First-principles data

Q: What does DFT-r2SCAN give for PbHfO4 in Cmmm?
A: The net magnetic moment μ is 0.0 μ_B/atom.

Q: What does DFT (LDA) give for Mg2Ti6Zn in I4/mmm?
A: The V/N is 17 Å3/atom.

Q: What does Boltzmann equation in the hybrid HSE06 give for BeCo2O4 in Fd-3m (temperature: 300)?
A: The direction-averaged lattice thermal conductivity κ_lat at room temperature from the HSE06 phonon BTE is 75.62 W/m·K, the phonon thermal conductivity κph at room temperature in the direction of poorest heat conduction, calculated with HSE06 is 75.6 W/m·K, the κL,max/κL,min at room temperature (HSE06, BTE) is 1.00, the mode-averaged relative phonon linewidth ⟨Γ/ω⟩ (HSE06 + BTE, 300 K) is 0.23 % and the coherence fraction κC/κL at room temperature (HSE06, BTE) is 0.55 %.

Task: estimate the DFT-r2SCAN result for Y4InAlSi4 (210) in P4/m, no. 83.
Answer: workfunction 4.2 eV

Q: What does r2SCAN+DMFT at 600 K with no U on the anions, paramagnetic, at long wavelengths give for VWO4 in I41md, no. 109 (double counting: following, bands: r2scan, kelvin: 600, wavelength: 633)?
A: The long-wavelength refractive index from DMFT is 2.89.

Task: estimate the DFT-PBEsol result for Mo4N3H in P63/mmc, no. 194.
Answer: bulk modulus 351 GPa

Q: What does r2SCAN+rVV10 give for delafossite CuRhO2 in R-3m?
A: The V/N is 12 Å3/atom.
Experiment gives it a volume of 11.71 Å³/atom (diffraction).

Q: What does DFT-r2SCAN give for RbK7Ta8O24 in Pm-3m, no. 221?
A: The ρ_calc is 7.12 g/cm3, the decomposition energy (negative if stable) is 3 meV/atom and the cohesive energy is 6.38 eV per atom.